Computed values

crystal & space group & experiment & method & remark & result \\
\hline
tetragonal YSi2(001)/hexagonal MoS2(0001) junction & - & - & r²SCAN+rVV10 & - & shortest nearest-neighbour distance across the interface 2.86 Å; dipole potential step across the interface -0.108 eV \\
TiTe2(0001)/cubic La2O3(110) junction & - & - & r²SCAN+rVV10 & this method failed a lab check: work of separation & W_sep 0.388 J/m² \\
GaTe/MoSe2 bilayer & - & - & HSE06 with r²SCAN's spin-orbit shift & - & theoretical band gap of MoSe2 1.79 eV; theoretical band gap of GaTe 2.11 eV \\
Cu(110)/hexagonal CdSe(11-20) junction & - & - & r²SCAN+rVV10 & this method failed a lab check: work of separation & W_sep 1.36 J/m² \\
Cmcm FeAl6(100) on Imma Zn2SnO4(100) [spinel (110)] & - & - & r²SCAN+rVV10 & this method failed a lab check: work of separation & W_sep 2.84 J/m² \\
film of Tm2O2S(01-11) on Y3GaO6(110) & - & - & r²SCAN+rVV10 with HSE06 band edges & 4f levels left out & valence band offset E_v(Tm2O2S) − E_v(Y3GaO6) 1.59 eV; conduction band offset E_c(Tm2O2S) − E_c(Y3GaO6) 0.286 eV \\
ScAs(100)/TiGe2(111) junction & - & - & r²SCAN+rVV10 & - & W_sep 0.945 J/m²; shortest nearest-neighbour distance across the interface 2.47 Å; junction contact potential -0.117 eV \\
film of Bi2GeTe4(0001) on GeSb2Te4(0001) & - & - & r²SCAN+rVV10 with HSE06 band edges & - & valence band offset E_v(Bi2GeTe4) − E_v(GeSb2Te4) -0.463 eV; conduction band offset E_c(Bi2GeTe4) − E_c(GeSb2Te4) -0.347 eV \\
Au(100)/CaH2(001) junction, fit 3 & - & - & r²SCAN+rVV10 & this method failed a lab check: work of separation & W_sep 1.28 J/m² \\
film of Mg2Si(110) on NaI(100), fit 3 & - & - & r²SCAN+rVV10 with HSE06 band edges & - & valence band offset E_v(Mg2Si) − E_v(NaI) 2.81 eV; conduction band offset E_c(Mg2Si) − E_c(NaI) -1.12 eV \\
R-3m RbNdO2(10-14) on Pm-3m SrTiO3(110) & - & - & r²SCAN+rVV10 with HSE06 band edges & 4f levels left out & valence band offset E_v(RbNdO2) − E_v(SrTiO3) 0.801 eV; conduction band offset E_c(RbNdO2) − E_c(SrTiO3) 2.25 eV \\
cubic cadmium selenide & F-43m, no. 216 & CdSe (wurtzite, P63mc): bulk modulus 53 GPa & r²SCAN+rVV10 & - & incompressibility 54 GPa \\